Computed values

When rhombohedral Y4BSe3 (space group No. 166) is calculated with r2SCAN meta-GGA (remark: the magnetic order is undecided), the maximum local magnetic moment is 0.27 μ_B, the magnetization is 0.03 T, the spin polarization ratio at the Fermi energy (absolute value) is 48 % and the ferromagnetic stabilization energy relative to the lowest competing magnetic order is -2 meV per magnetic atom.
When tetragonal Ti3PdO (space group No. 140) is calculated with r2SCAN meta-GGA (remark: the magnetic order is undecided), the maximum local magnetic moment is 0.37 μ_B, the magnetization is 0.23 T, the spin polarization ratio at the Fermi energy (absolute value) is 19 % and the ferromagnetic stabilization energy relative to the lowest competing magnetic order is 4 meV per magnetic atom.
When monoclinic ZnMnIn4S8 (space group No. 8) is calculated with r2SCAN+rVV10, the maximum local magnetic moment is 4.33 μ_B, the magnetization is 0.00 T and the ferromagnetic stabilization energy relative to the lowest competing magnetic order is -9 meV per magnetic atom.
We ran r2SCAN meta-GGA on rhombohedral W3Mn20C6 (space group No. 166) (remark: the magnetic order is undecided) and found that its maximum local magnetic moment is 2.94 μ_B, its magnetization is 0.00 T, its spin polarization ratio at the Fermi energy (absolute value) is 0.00 % and its ferromagnetic stabilization energy relative to the lowest competing magnetic order is -36 meV per magnetic atom.
Measurements on Ba2PrRuO6 (P21/c) find an ordered moment of 2.2 μB (powder, for Pr, 7 K, neutron diffraction). We ran r2SCAN+rVV10 on monoclinic Ba2PrRuO6 (space group No. 12) (remark: 4f moments left out) and found that its maximum local magnetic moment is 1.59 μ_B, its magnetization is 0.00 T and its ferromagnetic stabilization energy relative to the lowest competing magnetic order is -39 meV per magnetic atom.
We ran r2SCAN meta-GGA on cubic Ni2GaO4 (space group No. 227) and found that its maximum local magnetic moment is 1.34 μ_B, its magnetization is 0.51 T, its spin polarization ratio at the Fermi energy (absolute value) is 100 % and its ferromagnetic stabilization energy relative to the lowest competing magnetic order is 10 meV per magnetic atom.
We ran r2SCAN+rVV10 on NiAs-type cobalt arsenide (remark: the magnetic order is undecided) and found that its maximum local magnetic moment is 0.45 μ_B, its magnetization is 0.00 T, its spin polarization ratio at the Fermi energy (absolute value) is 0.00 % and its ferromagnetic stabilization energy relative to the lowest competing magnetic order is -3 meV per magnetic atom.
When hexagonal Zr4Zn3 (space group No. 191) is calculated with r2SCAN meta-GGA, the maximum local magnetic moment is 0.18 μ_B, the magnetization is 0.00 T, the spin polarization ratio at the Fermi energy (absolute value) is 0.00 % and the ferromagnetic stabilization energy relative to the lowest competing magnetic order is -5 meV per magnetic atom.